Simulation summary

Mg2Ca3As2Te2 in R-3m, #166; r2SCAN+rVV10; magnetic moment: 0.00 μB/atom
NaGaSnP2 in R3m; r2SCAN+rVV10; elastic shear modulus: 27 GPa; elastic modulus (E): 67 GPa
intermetallic IrCu in P63/mmc, #194, treated as non-magnetic; r2SCAN meta-GGA; cell volume per atom: 13.1 Å³ per atom
Sr2Ca3O9 in C2/m, #12; HSE06 hybrid DFT; computed bandgap: 5.20 eV
intermetallic BaPtAl in P213, #198; r2SCAN meta-GGA; elastic shear modulus: 14 GPa; elastic modulus (E): 39 GPa
KNO3 in Pmmn, (121) surface; r2SCAN+rVV10; surface energy σ: 0.31 J/m^2
HgBe3Te4 (mercury beryllium telluride) in I-42m, #121; DD-r2SCANH with spin-orbit coupling; excess of the smallest direct bandgap over the fundamental bandgap at the DD-r2SCANH level: 0.40 eV
Ba7Sr6Hg(O2)14 in P-1; r2SCAN meta-GGA; elastic modulus (E): 90 GPa
Nb5Tl2Te2 (niobium thallium telluride) in P4/mmm, #123; DFT (PBEsol); ⟨γ⟩_Wulff: 0.42 J/m^2; Wulff area fraction of the main facet family: 73 %; ECS flatness: 5.14; particle elongation (Gibbs–Wulff construction): 1; sphericity of the equilibrium crystal shape: 0.59; energy of formation of a 5 nm nanocrystal: -0.048 eV/atom
Ta4TlTe2 (tantalum thallium telluride) in I4/mmm, #139; r2SCAN meta-GGA; magnetic moment: 0.00 μB/atom
intermetallic K2Co3Ga13 in Pmma, #51; r2SCAN+rVV10; magnetic moment: 0.00 μB/atom
Mo5N3 (molybdenum nitride) in P63/mmc, #194, (10-14) slab; r2SCAN meta-GGA; E_vac − EF: 4.52 eV
B1 TaC; DFT (PBEsol); cell volume per atom: 10.9 Å³ per atom; vs observed: volume 11.04 Å³/atom (diffraction)
Sb2O5 in C2/c, #15; DD-r2SCANH with spin-orbit coupling; excess of the smallest direct bandgap over the fundamental bandgap at the DD-r2SCANH level: 0.03 eV
V5ReSi2 (vanadium rhenium silicide) in P-4b2, #117; r2SCAN meta-GGA; ΔEf: -0.44 eV/atom
Ti25Mo5N29 (titanium molybdenum nitride) in P4, #75; r2SCAN meta-GGA; elastic shear modulus: 187 GPa; elastic modulus (E): 464 GPa
Os3Sb2S4 in P21/c, #14; r2SCAN+rVV10; bulk modulus B: 152 GPa
ScMoGaGe3 in C2; r2SCAN meta-GGA; cell volume per atom: 16.3 Å³ per atom
BiSrSbO6 in P312, #149; the study of doping limits (r2SCAN, against HSE06's band edges); VBM-referenced Fermi energy at the hole-doping limit: 1.68 eV; n-type Fermi-level pinning position below the conduction band edge: -0.83 eV
Bi4Ti3O12 (bismuth titanium oxide) in P-1, #2; DFT (PBEsol); D_calc: 7.97 g/cm^3; formation energy with respect to competing phases: 85 meV/atom; vs observed: Bi4Ti3O12 (orthorhombic, Aea2): density 7.85 g/cm³
(102) intermetallic TiCoGa5 surface in P4/mmm, #123, treated as non-magnetic; r2SCAN meta-GGA; surface energy σ: 1.16 J/m^2
GaHf3N2 (gallium hafnium nitride) in P63/mmc, #194, (10-10) slab; r2SCAN meta-GGA (remark: on (10−10), with the saddle 0.63 eV below the gas); activation barrier Ea for dissociative adsorption of H2O(g) calculated with the r2SCAN functional: 0.00 eV
(10-14) intermetallic Hf2W3Ru surface in R-3m, #166; r2SCAN meta-GGA; surface energy σ: 3.07 J/m^2
Tm2TeO6 in P321; r2SCAN meta-GGA; bulk modulus B: 146 GPa